First-principles data

1. AgTlO$_{2}$ (R-3m): r2SCAN meta-GGA cell parameter a 3.427 Å, c-axis lattice parameter 19.20 Å, theoretical density 8.782 g/cm³, average nearest-neighbor distance 2.123 Å, closest atom–atom distance 2.071 Å [experiment: a = 3.568, c = 18.818 Å (3-layer polytype, powder)]
2. Al3PAsSb (P1), Ge substituting for Al (site 6 of 6), 1 in 24: r2SCAN meta-GGA calculated maximum gap around the Fermi energy 1.021 eV, calculated energy gap between occupied and unoccupied states 0.000 eV
3. La$_{2}$RuZn$_{3}$ (R-3m), neutral V$_{Zn}$ defect, 24-atom cell, from the pure elements: GGA-PBEsol E$_{f}$ 1.45 eV
4. NaYO$_{2}$ (C2/c), neutral V$_{O}$ defect (6-fold site), 32-atom cell: PBE0 calculated maximum gap around the Fermi energy 3.380 eV, calculated energy gap between occupied and unoccupied states 2.670 eV
5. GaAl$_{3}$As$_{2}$Sb$_{2}$ (R3m): WC calculated energy gap between occupied and unoccupied states 0.000 eV
6. Co$_{3}$PdNi$_{6}$ (P2$_{1}$/m), (010) surface plane, 3.5 Å film: HISS calculated band gap 0.00 eV
7. V2CoNi2Si4 (P3m1): GGA-PBEsol net magnetization 0.15 μ_B/atom
8. Mg$_{2}$CdSe$_{3}$ (Cc): HLE17 calculated maximum gap around the Fermi energy 2.819 eV, calculated energy gap between occupied and unoccupied states 2.819 eV
9. AlAsO$_{4}$ (P2$_{1}$): r2SCAN meta-GGA closest atom–atom distance 1.659 Å
10. Zr$_{3}$Ti$_{2}$N$_{5}$ (Immm), (010) surface plane, 4.4 Å film: HSE06 hybrid DFT (remark: doubtful) electronic DOS in a window of about ±0.2 eV centered on the Fermi energy 0.391 states/eV per atom
11. Ag5BiTe6 (C2/m), (010) surface, 18.6 Å film: r2SCAN meta-GGA specific surface energy 0.41 J/m^2
12. KCr$_{3}$S$_{5}$ (C2/m), neutral V$_{S}$ defect (site 4 of 5), 36-atom cell: r2SCAN meta-GGA (remark: not the ground state) average outward displacement of the defect's nearest neighbors 0.139 Å, largest host-atom relaxation distance 0.173 Å